First-principles data

crystal; symmetry; system; theory; remark; result; measured
Na2VO3; No. 36; -; r2SCAN; -; max. atomic spin moment m_s 0.993 Bohr magnetons; -
HfZrVNb2N5; No. 44; -; PBE; -; volume 11 Å³/atom; -
Nb2AsP; No. 8; -; PBEsol; -; "length of lattice vector a 11.92 Å; b 3.383 Å; cell length c 10.12 Å; crystal density 7.419 g/cm3; average nearest-neighbor distance 2.537 Å; conventional unit-cell parameter β 106.3 deg"; -
Au2Cu2In3Sn; No. 25; (010) in-plane biaxial strain of -2%; r2SCAN; -; mean in-plane normal stress in the tension-positive convention -1.716 GPa; -
Ru2Ni2CuAl5; P2/m; -2.4% uniaxial strain along [001]; PBEsol; -; "DOS within ~0.2 eV of E_F 0.364 states/eV per atom; E_strained − E_unstrained 4.681 meV per atom"; -
NbVO5; No. 8; -3.6% (001) biaxial strain, out-of-plane dimension fixed; HSE06+D3(BJ)-ATM; -; calculated bandgap 3.2 eV; -
W2S3Se; Pmc21; -; LDA; doubtful: it includes the strain energy of another functional's geometry; formation energy from the elements -1.0 eV/atom; -
AlPN2; No. 156; -; rev-vdW-DF2; -; DOS within ~0.4 eV of E_F 0.247 states/eV per atom; -
MgZnO2; No. 156; -; rigid-ion Morse (force field); -; B_0 134 GPa; -
Mg2ZnO3; P-3m1; -; MACE-MPA-0+D3(BJ) (machine-learned potential); -; formation energy from the elements -2.5 eV/atom; -
InGaN2; P3m1; -; GW (G₀W₀@PBE); -; calculated bandgap 1.0 eV; In0.5Ga0.5N (alloy, wurtzite, P63mc): band gap = 1.75 eV (film, 295 K, optical absorption)
NiO2; I4/m; -; LDA; -; formation energy from the elements -1.0 eV/atom; -
SiGe; No. 8; -; GFN1-xTB (tight binding); doubtful; conduction-band effective mass 0.32 m0; -
B2 LaMg; No. 221; (110) in-plane biaxial strain of -0.5%; PBE; -; "DOS within ~0.2 eV of E_F 1.039 states/eV per atom; average v_F 3.473 10⁵ m/s; E_strained − E_unstrained 0.402 meV per atom; mean in-plane normal stress in the tension-positive convention -0.403 GPa"; -
Hf3CoNi2P3; Amm2; -; PBE; -; electronic DOS g(E_F) 0.571 states/eV per atom; -
Ge2Au2Te5; No. 156; P3m1 ordering, 43% unlike pairs; PBEsol; -; "DOS within ~0.4 eV of E_F 0.462 states/eV per atom; total energy with respect to the P-3m1 configuration with 29% unlike-atom pairs 6.298 meV per atom"; -
Ge2SSe; No. 129; -; PBEsol; -; formation energy from the elements -0.3 eV/atom; -
NbTi3Si2Ge2; No. 47; under 5 GPa pressure; LDA; -; DOS within ~0.2 eV of E_F 0.597 states/eV per atom; -
Sn4Ge9Si3; P3m1; -; r2SCAN; -; volume 25 Å³/atom; -
thortveitite-type Y2Si2O7; -; -; PBEsol; -; volume 13 Å³/atom; volume = 12.91 Å³/atom (100 K, diffraction)
Zn2SiO4-II; -; [110]–[001] shear strain: +6.75%; PBE+D3(BJ); -; calculated bandgap 2.7 eV; unstrained Zn2SiO4 (willemite, R-3): band gap = 5.4 eV
Ta3VO10; No. 6; (001) in-plane biaxial strain of -1.6%; SevenNet-l3i5 (machine-learned potential); -; volume 14 Å³/atom; -
Ba2BiTaO6; No. 25; lattice parameters set to Pb2BiTaO6 values; LAK; -; conduction-band effective mass 0.93 m0; -
CoPdNi2Si8; No. 8; (001) in-plane biaxial strain of +1.6%; MACE-MPA-0 (machine-learned potential); -; "E_strained − E_unstrained 3.374 meV per atom; mean in-plane normal stress in the tension-positive convention 2.396 GPa"; -